formula & space group & system & method & cell volume per atom [Å³/atom] & experimental value \\
\hline
Ru$_2$Al$_3$ & No. 139 & -3% biaxial strain in the (110) plane & DFT-HSE06 & 12.8 & - \\
tungsten(VI) oxide (WO$_3$) & No. 14 & - & PET-OMat-S (machine-learned potential) & 14.3 & WO3 (P4/nmm): volume = 13.83 Å³/atom (diffraction) \\
ordered Hf$_{0.25}$Zr$_{0.75}$WN & No. 107 & - & r2SCAN+SOC & 13.5 & - \\
Sr$_2$SeH$_2$ & No. 139 & - & r2SCAN+D3(BJ) & 19.9 & - \\
Sn$_5$CdSe$_6$ & No. 12 & - & PET-MAD-S 1.6 (machine-learned potential) & 26.7 & - \\
ordered Cd$_{0.5}$Hg$_{0.5}$InF$_5$ & No. 2 & - & DFT-r2SCAN & 15.5 & - \\
K2GaCl5 & I4mm & - & r2SCAN+D3(BJ)-ATM & 28.7 & - \\
HfMo$_2$C$_2$N & No. 156 & - & r2SCAN-L & 11.2 & - \\